With PBEsol, we obtain for Li1 Se2 V1 [#160] (remark: without LO-TO splitting) a top optical phonon of 362 cm⁻¹.
Calculations on MnAlPb [P4/nmm] with PBEsol (remark: without LO-TO splitting) yield a top optical phonon of 302 cm⁻¹.
Calculations on Co6PdGe4 [P3m1] with SevenNet-0 (machine-learned potential) (remark: without LO-TO splitting) yield a top optical phonon of 287 cm⁻¹.
Calculations on Al1 Co4 W1 [#216] with MACE-MPA-0 (machine-learned potential) (remark: without LO-TO splitting) yield a top optical phonon of 334 cm⁻¹.
With PBEsol, we obtain for BaMg2Si2O7 [C2/c] (+4.5% biaxial strain in the (001) plane, other dimensions held) (remark: without LO-TO splitting) a top optical phonon of 1016 cm⁻¹.
Calculations on SiP2O6F2 [P-3] with SevenNet-0+D3(BJ) (machine-learned potential) (remark: without LO-TO splitting) yield a top optical phonon of 1103 cm⁻¹.
Calculations on Au1 O6 Sb3 [#10] with SevenNet-l3i5+D3(BJ) (machine-learned potential) (remark: without LO-TO splitting) yield a top optical phonon of 553 cm⁻¹.
With HSE06, we obtain for As1 Ga2 Te1 [#194] (remark: without LO-TO splitting) a top optical phonon of 190 cm⁻¹.
With PBEsol, we obtain for Al1 Co1 Nb1 Ru1 [#216] (remark: without LO-TO splitting) a top optical phonon of 313 cm⁻¹.
Calculations on Hg2 S7 Zn5 [#119] with PBEsol (remark: without LO-TO splitting) yield a top optical phonon of 323 cm⁻¹.
With PET-OMat-S (machine-learned potential), we obtain for naquite (FeSi) (at 8 GPa) (remark: without LO-TO splitting) a top optical phonon of 492 cm⁻¹. Experimentally, FeSi (cubic B20, P213) at ambient pressure has a highest zone-centre phonon of 436 cm⁻¹ (Raman scattering).
Calculations on Al3PAs2 [Immm] with MACE-MPA-0 (machine-learned potential) (remark: without LO-TO splitting) yield a top optical phonon of 250 cm⁻¹.